Simulation summary

[PBEsol] tetragonal SrCo2P2 [No. 139], [001] axis strained uniaxially by +1.6%: volume = 15.9 Å³ per atom [experiment: unstrained SrCo2P2 (I4/mmm): volume = 16.71 Å³/atom (diffraction)]
[r2SCAN] β-Ag2Te, biaxially strained by -0.8% in the (010) plane: longest distance from Te to its first shell of neighbours = 3.199 Å, strain normal to the (010) plane = 0.934 %
[MACE-MPA-0+D3(BJ) (machine-learned potential)] trigonal InYO3 [No. 156] (remark: without LO-TO splitting): highest zone-center phonon frequency = 490 cm⁻¹ [experiment: InYO3 (P63cm): highest zone-centre phonon = 611 cm⁻¹ (powder, 295 K, Raman)]
[PET-OMAD-S (machine-learned potential)] trigonal Al2NP [No. 156]: bulk modulus = 114 GPa
[PBE+D3(BJ)] trigonal Se [P3221], +2.4% biaxial strain in the (0001) plane (remark: doubtful): mean electronic relative permittivity = 17.50, long-wavelength refractive index (mean over directions) = 4.184 [experiment: unstrained Se (P3121): refractive index = 2.98 (at 488 nm, in the basal plane); unstrained Se (trigonal, P3121): electronic permittivity = 12 (along c, far-infrared reflectivity)]
[PBEsol] tetragonal Pb2HfRuO6 [No. 87], biaxially strained by -1.2% in the (110) plane: volume = 12.6 Å³ per atom
[HSE06] O3-KCrS2: largest spin moment on one atom = 2.864 μB [experiment: ordered moment = 3.04 μB (powder, for Cr, neutron diffraction)]
[MACE-MPA-0 (machine-learned potential)] orthorhombic Ta4RhAl11 [No. 21]: volume = 15.4 Å³ per atom